Compound	Symmetry	System	lab value	Theory	Remark	Result
Zn2Ge3Sn3O8	P4mm	-	-	rev-vdW-DF2	-	density 5.339 g/cm³; mean distance to the nearest neighbour 2.097 Å; lattice constant a 3.806 Å; lattice constant c 17.88 Å; mean distance from the Ge site to its 4 nearest neighbours 2.137 Å
B1 lead telluride	-	uniaxial strain ε = -2% along [001]	unstrained PbTe (altaite, Fm-3m): density = 8.2 g/cm³	PBE	-	density 7.989 g/cm³; mean distance to the nearest neighbour 3.219 Å; shortest distance from Te to its first shell of neighbours 3.219 Å; longest distance from Te to its first shell of neighbours 3.288 Å; mean transverse strain 0.100 %
Cd$_{6}$SSe$_{2}$Te$_{3}$	P3m1	-	-	r2SCAN	-	density 5.505 g/cm³; mean distance to the nearest neighbour 2.690 Å; lattice constant a 4.458 Å; mean distance from the Cd site to its 4 nearest neighbours 2.735 Å
NiAs-type NiTe	P63/mmc	-	density = 8.08 g/cm³ (NiAs type, powder, pycnometry), a = 3.96, c = 5.38 Å (imgreite, synthetic)	r2SCAN	-	density 8.475 g/cm³; mean distance to the nearest neighbour 2.652 Å; lattice constant a 3.990 Å; lattice constant c 5.295 Å; mean distance from the Te site to its 6 nearest neighbours 2.657 Å
YBaCuMnO5	P4mm	-	-	PBEsol	-	density 6.325 g/cm³; mean distance to the nearest neighbour 2.054 Å; lattice constant a 3.857 Å; lattice constant c 7.496 Å; mean distance from the Mn site to its 5 nearest neighbours 1.934 Å
cubic calcium titanate	-	-	a = 3.81 Å (E2_1 (perovskite type)); CaTiO3 (Pnma): density = 4.1 g/cm³ (293 K)	PBEsol	-	density 3.992 g/cm³; mean distance to the nearest neighbour 2.078 Å; lattice constant a 3.838 Å; mean distance from the Ca site to its 12 nearest neighbours 2.714 Å
RuCo	R$\bar{3}$m	-	-	PBEsol	not the ground state	density 11.16 g/cm³; mean distance to the nearest neighbour 2.545 Å; lattice constant a 2.581 Å; lattice constant c 12.38 Å; mean distance from the Co site to its 12 nearest neighbours 2.563 Å
YO (yttrium monoxide)	F$\bar{4}$3m	(110)-plane biaxial strain: +2%	-	PBEsol	-	density 4.805 g/cm³; mean distance to the nearest neighbour 2.270 Å; shortest distance from O to its first shell of neighbours 2.270 Å; longest distance from O to its first shell of neighbours 2.282 Å; strain normal to the (110) plane -1.569 %
HfMoN$_{2}$	P$\bar{6}$m2	-	-	PBEsol	-	density 10.16 g/cm³; mean distance to the nearest neighbour 2.084 Å; lattice constant a 3.610 Å; lattice constant c 4.379 Å; mean distance from the Mo site to its 4 nearest neighbours 2.110 Å
TaPtS$_{4}$	C2/m	-	-	PBE+D3(BJ)	-	density 7.322 g/cm³; mean distance to the nearest neighbour 2.426 Å; lattice constant a 12.48 Å; lattice constant b 3.488 Å; lattice constant c 5.970 Å; β of the conventional cell 118.3 °
In7GaGeSe7	P3m1	-	-	r2SCAN+rVV10	-	density 5.481 g/cm³; mean distance to the nearest neighbour 2.631 Å; lattice constant a 3.951 Å; lattice constant c 33.59 Å; mean distance from the Ge site to its 3 nearest neighbours 2.813 Å
ZrTiS$_{4}$	P2$_{1}$	-	-	PBE	-	density 3.804 g/cm³; mean distance to the nearest neighbour 2.451 Å; lattice constant a 6.038 Å; lattice constant b 6.205 Å; lattice constant c 6.315 Å; β of the conventional cell 99.41 °
half-Heusler TiPtSn	-	-	a = 6.16 Å (diffraction)	PBE	-	density 9.958 g/cm³; mean distance to the nearest neighbour 2.696 Å; lattice constant a 6.225 Å; mean distance from the Sn site to its 4 nearest neighbours 2.696 Å
ScInN$_{2}$	R$\bar{3}$m	-	-	PBE	-	density 6.367 g/cm³; mean distance to the nearest neighbour 2.291 Å; lattice constant a 3.269 Å; lattice constant c 31.76 Å; mean distance from the In site to its 6 nearest neighbours 2.338 Å
MnFePd$_{6}$	P4/mmm	-	-	PBEsol	-	density 10.96 g/cm³; mean distance to the nearest neighbour 2.704 Å; lattice constant a 3.843 Å; lattice constant c 7.690 Å; mean distance from the Pd site to its 12 nearest neighbours 2.718 Å
In4SeS3	P3m1	-	-	PBE+D3(BJ)	-	density 4.875 g/cm³; mean distance to the nearest neighbour 2.563 Å; lattice constant a 3.914 Å; lattice constant c 16.29 Å; mean distance from the In site to its 4 nearest neighbours 2.621 Å
CdCu3S4	P3m1	-	-	PBEsol	-	density 4.826 g/cm³; mean distance to the nearest neighbour 2.260 Å; lattice constant a 3.694 Å; lattice constant c 12.55 Å; mean distance from the Cu site to its 4 nearest neighbours 2.244 Å
In2AlB3As6	P-6	-	-	rev-vdW-DF2	-	density 4.443 g/cm³; mean distance to the nearest neighbour 2.109 Å; lattice constant a 6.651 Å; lattice constant c 7.204 Å; mean distance from the As site to its first shell of neighbours 2.010 Å
Sc$_{4}$AlN$_{5}$	I4/mmm	-	-	PBEsol	-	density 4.292 g/cm³; mean distance to the nearest neighbour 2.136 Å; lattice constant a 3.127 Å; lattice constant c 21.91 Å; mean distance from the Al site to its 6 nearest neighbours 2.163 Å
BaFe$_{2}$PSb	I4mm	-	-	PBEsol	-	density 6.689 g/cm³; mean distance to the nearest neighbour 2.468 Å; lattice constant a 3.911 Å; lattice constant c 13.04 Å; mean distance from the Sb site to its 4 nearest neighbours 2.474 Å
SrCo$_{2}$CO	Fmmm	-	-	PBE	-	density 4.898 g/cm³; mean distance to the nearest neighbour 2.028 Å; lattice constant a 8.339 Å; lattice constant b 8.632 Å; lattice constant c 8.798 Å; mean distance from the Sr site to its 16 nearest neighbours 3.144 Å
Na2CuGe2O6	P21/c	-	-	PBE	-	density 3.551 g/cm³; mean distance to the nearest neighbour 1.871 Å; lattice constant a 5.949 Å; lattice constant b 10.13 Å; lattice constant c 5.676 Å; β of the conventional cell 106.4 °
MgCdTe2	P-4m2	-	-	PBE	-	density 4.604 g/cm³; mean distance to the nearest neighbour 2.831 Å; lattice constant a 4.650 Å; lattice constant c 6.537 Å; shortest distance from Cd to another atom 2.865 Å
ZnCdSn$_{2}$O$_{6}$	Cm	-	-	PBE	-	density 6.002 g/cm³; mean distance to the nearest neighbour 2.053 Å; lattice constant a 11.67 Å; lattice constant b 3.276 Å; lattice constant c 7.819 Å; β of the conventional cell 108.9 °
TlCl (thallium(I) chloride)	Fm$\bar{3}$m	-	density = 6.37 g/cm³ (NaCl structure); TlCl (Fm-3m): a = 6.3 Å (film)	PBE	-	density 5.731 g/cm³; mean distance to the nearest neighbour 3.263 Å; lattice constant a 6.526 Å; mean distance from the Tl site to its 6 nearest neighbours 3.263 Å
AlBP$_{2}$	Amm2	-	-	PBE+D3(BJ)	-	density 2.218 g/cm³; mean distance to the nearest neighbour 1.987 Å; lattice constant a 6.789 Å; lattice constant b 3.475 Å; lattice constant c 18.99 Å; mean distance from the P site to its first shell of neighbours 1.980 Å
AlNb2Mo3Co7	R3m	-	-	PBEsol	-	density 9.328 g/cm³; mean distance to the nearest neighbour 2.442 Å; lattice constant a 4.727 Å; lattice constant c 25.20 Å; mean distance from the Al site to its 16 nearest neighbours 2.761 Å
ZnGeN$_{2}$ (zinc germanium nitride)	P3m1	-	-	PBEsol	-	density 5.983 g/cm³; mean distance to the nearest neighbour 1.873 Å; lattice constant a 3.172 Å; lattice constant c 5.289 Å; shortest distance from Zn to another atom 1.962 Å
Sc$_{2}$GaAlS$_{6}$	Cm	-	-	r2SCAN	-	density 3.101 g/cm³; mean distance to the nearest neighbour 2.382 Å; lattice constant a 14.45 Å; lattice constant b 3.684 Å; lattice constant c 7.951 Å; β of the conventional cell 106.4 °
BiTaO$_{4}$ (bismuth tantalate)	Cmmm	-	BiTaO4 (phase not stated): density = 9.149 g/cm³ (from XRD lattice parameters)	r2SCAN	-	density 8.846 g/cm³; mean distance to the nearest neighbour 2.042 Å; lattice constant a 7.199 Å; lattice constant b 7.319 Å; lattice constant c 3.234 Å; mean distance from the Ta site to its 6 nearest neighbours 2.017 Å
AgBaLaTeO6	F-43m	-	-	r2SCAN	-	density 6.905 g/cm³; mean distance to the nearest neighbour 2.161 Å; lattice constant a 8.361 Å; mean distance from the Ag site to its 6 nearest neighbours 2.263 Å
LiAgO	F$\bar{4}$3m	-	-	PBEsol	-	density 5.809 g/cm³; mean distance to the nearest neighbour 2.299 Å; lattice constant a 5.308 Å; mean distance from the O site to its 8 nearest neighbours 2.299 Å